Q: What does DFT (PBE) give for GaAlO3 (R-3) (+1.2% uniaxial strain along [0001])?
A: The electron effective mass m* is 0.31 m_0.

Task: estimate the DFT (PBE) result for GePb₄ (R3̄m).
Answer: K0 29 GPa

Q: What does r2SCAN meta-GGA give for MoNi (P4/mmm) (+1.6% biaxial (001) strain at constant perpendicular cell length)?
A: The DOS within ~0.2 eV of EF is 1.008 states/eV per atom, the average vF is 3.944 10⁵ m/s, the strain energy is 10.66 meV/atom and the mean in-plane normal stress in the tension-positive convention is 8.510 GPa.

Q: What does DFT (PBEsol) give for Sr₂SnZrO₆ (P4/mmm) (pressurized to 6 GPa)?
A: The lattice constant a is 5.704 Å, the unit cell dimension c is 4.060 Å, the D_calc is 6.049 g/cm^3, the nearest-neighbor distance averaged over all atoms is 2.181 Å, the shortest O–X distance (X in the first shell) is 2.004 Å and the maximum distance from O to its first-shell neighbors is 2.030 Å.

Task: estimate the r2SCANh result for MgZnAsI (P3m1).
Answer: computed direct gap Eg,dir 1.410 eV

Task: estimate the DFT (PBEsol) result for LiAlNb2O6 (Pmm2) (at 8 GPa).
Answer: DOS within ~0.2 eV of EF 0.399 states/eV per atom

Task: estimate the SevenNet-0 (machine-learned potential) result for LaYGa₂O₆ (P3̄m1).
Answer: K0 152 GPa

Q: What does PET-OMat-S (machine-learned potential) give for MnWB₂ (Amm2)?
A: The G_VRH is 163.2 GPa, the VRH Young's modulus is 409.0 GPa, the VRH Poisson's ratio is 0.253, the longitudinal wave velocity of the polycrystalline aggregate is 6.596 km/s, the transverse elastic wave velocity in the polycrystal is 3.791 km/s and the θD from the mean sound velocity is 591.4 K.

Q: What does DFT (PBEsol) give for GeSi₃O₈ (P2/m) (-2.4% axial strain in the [100] direction)?
A: The maximum distance from Ge to its first-shell neighbors is 1.913 Å and the average Poisson strain is 0.702 %.

Q: What does HSE06 hybrid DFT give for cubic cesium tin bromide (+1.2% (111) biaxial strain)?
A: The computed direct gap Eg,dir is 0.591 eV.

Q: What does DFT (PBE) give for rutile iron(II) fluoride (+0.5% axial strain in the [001] direction) (remark: doubtful)?
A: The min. optical phonon freq. at Γ (imag. as negative) is 83.83 cm^-1.

Q: What does DFT (PBEsol) give for Na₂CdGeO₄ (Pmm2)?
A: The lattice constant a is 2.977 Å, the b-axis lattice constant is 4.300 Å, the unit cell dimension c is 7.240 Å, the D_calc is 5.287 g/cm^3 and the nearest-neighbor distance averaged over all atoms is 2.092 Å.

Q: What does vdW-DF-cx give for CdI2-type platinum diselenide (uniaxial strain ∥ [11̄00]: +2.4%, transverse dimensions constant)?
A: The computed bandgap energy is 0.0 eV.
In the lab, PtSe2 (1T, P-3m1) shows a band gap of 0.62 eV (film, bilayer, scanning tunneling spectroscopy).

Q: What does DFT (PBEsol) give for Sn2GeSi7 (Imm2) (+1.5% shear strain between [001] and [100])?
A: The strain energy is 0.887 meV/atom and the σ_shear is 0.831 GPa.

Task: estimate the GFN1-xTB (tight binding) result for Al₃P₂As (P3m1) (uniaxial strain ∥ [11̄00]: +1.5%, transverse dimensions constant).
Answer: strain energy 1.761 meV/atom and uniaxial stress σ (positive in tension) 1.729 GPa

Q: What does EAM (force field) give for PtAg2Cu3 (Cm)?
A: The average volume per atom is 14 A^3/atom.

Task: estimate the PET-OMat-S (machine-learned potential) result for LiAg₆Cd (P4/mmm).
Answer: K0 71 GPa

Task: estimate the DFT (PBEsol) result for Hf₃ZrO₈ (Pmm2) (-0.8% (100) biaxial strain).
Answer: average volume per atom 11 A^3/atom

Task: estimate the DFT (PBE) result for Pb₂ZrTiO₆ (PZT 50/50) (P4mm).
Answer: computed bandgap energy 1.8 eV

Q: What does DFT (PBEsol) give for MoO₂ (molybdenum dioxide) (Fm3̄m) (remark: doubtful: it includes the strain energy of another functional's geometry)?
A: The formation energy from the elements is -1.7 eV atom⁻¹.
As measured, MoO2 (P21/c) has a formation enthalpy of -139.5 kcal/mol, or -2.016 eV/atom (298 K).

Task: estimate the DFT (PBE) result for rock-salt indium arsenide.
Answer: DOS within ~0.2 eV of EF 0.607 states/eV per atom, average vF 8.019 10⁵ m/s, G_VRH 25.11 GPa, VRH Young's modulus 66.34 GPa, elastic tensor component C11 128.1 GPa and elastic tensor component C12 28.61 GPa
In experiments on InAs (F-43m), the shear modulus is 28 GPa and the Young's modulus is 74 GPa.

Task: estimate the DFT (PBEsol) result for GaAl₂N₃ (P3m1) (+2% axial strain in the [0001] direction) (remark: without LO-TO splitting).
Answer: highest Γ-point phonon frequency 751 cm^-1

Task: estimate the DFT (PBE) result for SnWO5 (I4mm) (remark: doubtful: it includes the strain energy of another functional's geometry).
Answer: formation energy from the elements -1.7 eV atom⁻¹

Q: What does HSE06 hybrid DFT give for a 2D sheet of GeInSbTe₄?
A: The computed direct gap Eg,dir is 1.161 eV.

Q: What does GW (G0W0@PBE) give for Ba2YNbO6 (Fm-3m) (+2% biaxial strain in the (111) plane)?
A: The computed bandgap energy is 4.2 eV.
When unstrained Ba2YNbO6 (Fm-3m) is measured, the band gap is 3.8 eV (powder, diffuse reflectance).

Task: estimate the DFT-LDA result for KScBr₄ (Cmmm) (+4.5% shear, axes [001] and [100]).
Answer: hole effective mass (harmonic mean over directions) 2.035 m_0, strain energy 4.409 meV/atom and σ_shear 0.975 GPa

Q: What does AM05 give for SnV₂CGe₂ (I4̄m2) (remark: doubtful: it includes the strain energy of another functional's geometry)?
A: The formation energy from the elements is 0.3 eV atom⁻¹.

Task: estimate the r2SCAN meta-GGA result for InAlO₃ (R32) (remark: doubtful).
Answer: hole effective mass (harmonic mean over directions) 1.843 m_0

Q: What does r2SCAN0 give for Sr₂ZrTiO₆ (Fm3̄m)?
A: The computed bandgap energy is 5.2 eV.

Q: What does DFT (PBEsol) give for AuIn2 (Fm-3m)?
A: The D_calc is 10.14 g/cm^3, the nearest-neighbor distance averaged over all atoms is 2.830 Å, the lattice constant a is 6.537 Å and the ⟨d⟩ from the In site to its 4 NNs is 2.830 Å.
Experiment gives it a density of 10.3 g/cm³ and a = 6.52 Å (fluorite, 298 K).

Q: What does PBE0@PBE give for SiZrO4 (Cmmm)?
A: The computed direct gap Eg,dir is 4.151 eV.

Task: estimate the PBE+D3 result for rock-salt silver bromide (remark: without LO-TO splitting).
Answer: highest Γ-point phonon frequency 74 cm^-1
In experiments on it, the highest zone-centre phonon is 79 cm⁻¹ (290 K, far-infrared reflection).